{"formula": "intermetallic PtTl4", "sg": "Im-3m, cubic", "case": "at 2 GPa", "xc": "DFT (r2SCAN)", "density of states within about 0.2 eV of the Fermi level [states/eV per atom]": 0.588}
{"formula": "GaAlNAs", "sg": "P3m1, trigonal", "case": "on the lattice of GaAlNP", "xc": "PW91", "density of states within about 0.2 eV of the Fermi level [states/eV per atom]": 0.126}
{"formula": "InAlNSb", "sg": "R3m", "case": "-2% biaxial strain in the (0001) plane", "xc": "DFT (LDA)", "density of states within about 0.2 eV of the Fermi level [states/eV per atom]": 0.295, "mean in-plane stress, positive in tension [GPa]": -2.308}
{"formula": "yttrium aluminum silicide (YAl2Si2)", "sg": "P-3m1, trigonal", "xc": "DFT-PBE", "density of states within about 0.2 eV of the Fermi level [states/eV per atom]": 0.327}
{"formula": "intermetallic RuPt", "sg": "P-6m2, hexagonal", "xc": "DFT-PBEsol", "density of states within about 0.2 eV of the Fermi level [states/eV per atom]": 1.360, "mean Fermi velocity [10⁵ m/s]": 3.642}
{"formula": "palladium platinum silicide (PdPtSi2)", "sg": "Pmc2_1, orthorhombic", "xc": "DFT-PBEsol", "density of states within about 0.2 eV of the Fermi level [states/eV per atom]": 0.254}
{"formula": "tungsten zirconium nitride (WZrN2)", "sg": "Pmma, orthorhombic", "xc": "DFT-PBE", "density of states within about 0.2 eV of the Fermi level [states/eV per atom]": 0.305}
{"formula": "Bi", "sg": "Im-3m", "xc": "DFT (LDA)", "density of states within about 0.2 eV of the Fermi level [states/eV per atom]": 0.635, "mean Fermi velocity [10⁵ m/s]": 13.96}
{"formula": "tantalum molybdenum sulfide (TaMoS4)", "sg": "P-6m2, hexagonal", "xc": "DFT (r2SCAN)", "density of states within about 0.2 eV of the Fermi level [states/eV per atom]": 0.373}
{"formula": "magnesium vanadium nitride (Mg4VN4)", "sg": "P-43m, cubic", "case": "+2.4% biaxial strain in the (110) plane", "xc": "LAK", "density of states within about 0.2 eV of the Fermi level [states/eV per atom]": 0.227, "spin polarisation near the Fermi level [%]": 100, "largest spin moment on one atom [μB]": 1.104}
{"formula": "lead titanium tin selenide (PbTi2SnSe6)", "sg": "P4/mmm, tetragonal", "xc": "DFT (LDA)", "remark": "doubtful", "density of states within about 0.2 eV of the Fermi level [states/eV per atom]": 0.494}
{"formula": "strontium ruthenium tantalum oxide (Sr2RuTaO6)", "sg": "P4/mmm, tetragonal", "case": "+0.8% biaxial strain in the (001) plane", "xc": "DFT-PBEsol", "density of states within about 0.2 eV of the Fermi level [states/eV per atom]": 0.307, "spin polarisation near the Fermi level [%]": -20.83, "largest spin moment on one atom [μB]": 0.724, "energy relative to the unstrained cell [meV/atom]": 2.087, "mean in-plane stress, positive in tension [GPa]": 3.551}
{"formula": "nickel germanide (Ni5Ge3)", "sg": "Cmmm, orthorhombic", "xc": "DFT-PBEsol", "density of states within about 0.2 eV of the Fermi level [states/eV per atom]": 0.526}
{"formula": "molybdenum niobium nitride (MoNbN2)", "sg": "I4_1/amd, tetragonal", "xc": "DFT-PBE", "density of states within about 0.2 eV of the Fermi level [states/eV per atom]": 0.597}
{"formula": "Hf2PtSe4Te2", "sg": "P3m1, trigonal", "xc": "r2SCAN+D3(BJ)", "density of states within about 0.2 eV of the Fermi level [states/eV per atom]": 0.146}
{"formula": "Pb5C4Ge", "sg": "P3m1, trigonal", "xc": "RPBE", "density of states within about 0.2 eV of the Fermi level [states/eV per atom]": 0.249}
{"formula": "TaAsF", "sg": "P3m1", "case": "on the lattice of TaPF", "xc": "PBE+rVV10L", "density of states within about 0.2 eV of the Fermi level [states/eV per atom]": 0.733, "mean Fermi velocity [10⁵ m/s]": 3.361}
{"formula": "CrVO4", "sg": "Cmmm", "lab value": "CrVO4 (Cmcm): ordered moment = 2.1 μB (powder, for Cr, 4.2 K, low-resolution neutron diffraction)", "xc": "DFT-PBEsol", "density of states within about 0.2 eV of the Fermi level [states/eV per atom]": 0.350, "spin polarisation near the Fermi level [%]": 92.17, "largest spin moment on one atom [μB]": 2.247}
{"formula": "Hf2ZrTiN4", "sg": "Cmmm", "case": "at 2 GPa", "xc": "DFT (r2SCAN)", "density of states within about 0.2 eV of the Fermi level [states/eV per atom]": 0.334}
{"formula": "copper bromide (CuBr2)", "sg": "C2/m, monoclinic", "case": "at 3 GPa", "xc": "rVV10", "density of states within about 0.2 eV of the Fermi level [states/eV per atom]": 0.814, "mean Fermi velocity [10⁵ m/s]": 3.106, "shear modulus (Hill average) [GPa]": 13.77, "Young's modulus (Hill average) [GPa]": 37.38, "Poisson's ratio (Hill average)": 0.358}
{"formula": "ordered Ta0.5Nb0.5C", "sg": "P-6m2, hexagonal", "xc": "revPBE", "density of states within about 0.2 eV of the Fermi level [states/eV per atom]": 0.451}
{"formula": "GeSSe", "sg": "P3m1, trigonal", "xc": "optB86b-vdW", "density of states within about 0.2 eV of the Fermi level [states/eV per atom]": 0.223}
{"formula": "PbHgSeTe", "sg": "R3m, rhombohedral", "case": "at 0.5 GPa", "xc": "DFT (LDA)", "density of states within about 0.2 eV of the Fermi level [states/eV per atom]": 0.296, "mean Fermi velocity [10⁵ m/s]": 6.481}
{"formula": "L12 NiAu3", "case": "-1.5% uniaxial strain along [110]", "xc": "DFT-PBE", "remark": "doubtful", "density of states within about 0.2 eV of the Fermi level [states/eV per atom]": 0.627, "mean Fermi velocity [10⁵ m/s]": 4.972}
{"formula": "nickel indium bismuth antimonide (Ni6In2BiSb)", "sg": "Pmm2, orthorhombic", "xc": "DFT (r2SCAN)", "density of states within about 0.2 eV of the Fermi level [states/eV per atom]": 0.550}
{"formula": "TaSiC2", "sg": "P3m1, trigonal", "case": "+3% biaxial strain in the (0001) plane", "xc": "DFT (LDA)", "density of states within about 0.2 eV of the Fermi level [states/eV per atom]": 0.500, "mean Fermi velocity [10⁵ m/s]": 3.387}
{"formula": "Ni3Pd", "sg": "Fm-3m", "case": "at 7.5 GPa", "xc": "DFT (r2SCAN)", "density of states within about 0.2 eV of the Fermi level [states/eV per atom]": 1.006, "mean Fermi velocity [10⁵ m/s]": 3.668, "spin polarisation near the Fermi level [%]": -71.05, "largest spin moment on one atom [μB]": 0.791}
{"formula": "MnCoSb2As2", "sg": "Pm, monoclinic", "case": "at 4 GPa", "xc": "DFT-PBEsol", "density of states within about 0.2 eV of the Fermi level [states/eV per atom]": 0.614, "spin polarisation near the Fermi level [%]": -44.90, "largest spin moment on one atom [μB]": 0.951}
{"formula": "intermetallic TiCo2Bi", "sg": "Fm-3m, cubic", "xc": "DFT (LDA)", "remark": "doubtful", "density of states within about 0.2 eV of the Fermi level [states/eV per atom]": 1.330}
{"formula": "TaNb3P4", "sg": "Pmm2", "xc": "MS2", "remark": "doubtful", "density of states within about 0.2 eV of the Fermi level [states/eV per atom]": 0.102}
{"formula": "indium sodium oxide (InNaO)", "sg": "P4/mmm, tetragonal", "xc": "DFT-PBEsol", "density of states within about 0.2 eV of the Fermi level [states/eV per atom]": 0.224, "mean Fermi velocity [10⁵ m/s]": 5.531}
{"formula": "intermetallic Ni6InSn", "sg": "P4/mmm, tetragonal", "xc": "LDA (VWN)", "remark": "doubtful", "density of states within about 0.2 eV of the Fermi level [states/eV per atom]": 1.000}